Calculated properties

According to PET-OMAD-S (machine-learned potential), wurtzite CdSe has a volume per atom of 28 Å3/atom. When it is measured, the volume is 28.05 Å³/atom (diffraction).

At the PBEsol level, the Ag-Al compound AgAl [P4/mmm] shows a density of states within about 0.2 eV of the Fermi energy of 0.372 states/eV per atom and a mean Fermi velocity ⟨v_F⟩ of 9.142 10⁵ m/s.

According to MACE-MPA-0 (machine-learned potential), FeMoPSb [P3m1] has a polycrystalline shear modulus in the Voigt-Reuss-Hill approximation of 56.50 GPa, an E_Hill of 146.4 GPa, a second-order elastic constant C11 of 174.2 GPa, a second-order elastic constant C12 of 65.54 GPa, a second-order elastic constant C13 of 103.5 GPa and a second-order elastic constant C33 of 195.3 GPa.

At the PBE level, the Li-Mg-In compound Li2MgIn [Fm-3m] shows a volume per atom of 19 Å3/atom.